How well do first-principles methods describe Pr6Fe13Pb (I4/mcm)?

Volume: expt.: 19.35 Å³/atom (diffraction) | calculated: r2SCAN meta-GGA 19.93 Å³/atom